monoclinic AgBS2 (C2/c), -2% biaxial strain parallel to (001); r2SCAN+D3(BJ) (remark: doubtful: it relaxed to a cell whose proportions differ from the given one's by over 8%); V/N: 18.1 Å3/atom
rhombohedral S6SeSn4Te (R3m); DFT-PBEsol; ΔHf: -0.37 eV per atom
WNb2Si2 (P4/mbm); r2SCAN+D3(BJ)-ATM; ΔHf: -0.56 eV per atom
cubic F6NaTa (Fm-3m); MS-B86bl; calculated lowest direct bandgap: 6.609 eV
CClF3 (Cmc21), at 6 GPa; r2SCAN+D3(BJ) (remark: without LO-TO splitting); highest-frequency Γ mode without LO–TO splitting: 1173 cm-1
tetragonal AsBa2 (I4/mmm), +3% biaxial strain parallel to (100); DFT-PBEsol; V/N: 37.3 Å3/atom; vs observed: unstrained AsBa2 (I4/mmm): volume 38.07 Å³/atom (diffraction)
orthorhombic ordered Ti0.75Zr0.25Ru (Pmmm); DFT-PBEsol; B0: 222 GPa
Sr2PtH4 (I4/mmm); DFT-HSE06; calculated lowest direct bandgap: 1.876 eV